crystal & symmetry & system & functional & mean atomic volume [Å3/atom] & experiment \\
\hline
Heusler TiNi₂Al & - & - & optB88-vdW & 13 & - \\
RuRhAl₂ & P4/mmm, #123 & - & RPBE & 14 & - \\
D022 HfAl3 & I4/mmm & - & LDA & 17 & - \\
Hf2ZrNbN4 & I-4m2 & - & PBEsol & 11 & - \\
C15 Laves phase TaV₂ & - & - & SevenNet-l3i5 (machine-learned potential) & 15 & volume 15.29 Å³/atom (diffraction) \\
AlH3 & R-3c & -0.75% biaxial strain in the (0001) plane & PBEsol & 8 & unstrained AlH3 (Pnnm): volume 9.52 Å³/atom (293 K, diffraction) \\
WSi & Pm3̄m, #221 & - & PBE & 14 & - \\
ordered Mg₀.₅Zn₀.₅O & P3m1, #156 & +1.5% strain applied along the [0001] axis & PBEsol+D3 & 12 & - \\